First-principles data

Q: What does GGA-PBEsol give for half-Heusler YNiSb (remark: doubtful: the gap is so narrow that the bands may be inverted)?
A: The electron band mass is 0.76 m_0.

Task: estimate the GGA-PBEsol result for Sn₂GeSeTe₂ (No. 164) (+0.8% equibiaxial strain in (0001)).
Answer: a 4.288 Å, lattice parameter c 10.45 Å, mass density 6.428 g/cc, mean nearest-neighbor separation 2.980 Å, shortest Ge–neighbor distance in the first coordination shell 2.976 Å and distance from germanium to the furthest atom in its first coordination sphere 2.976 Å

Q: What does GGA-PBE give for orthorhombic zinc germanium nitride (No. 33) (-1.2% equibiaxial strain in (010))?
A: The mean atomic volume is 11.6 Å³/atom.
Measurements on unstrained ZnGeN2 (Pna21) find a volume of 11.40 Å³/atom (diffraction).

Task: estimate the GGA-PBEsol result for SnSiGeO₆ (No. 1) (remark: doubtful).
Answer: hole eff. mass (directional harmonic avg.) 3.889 m_0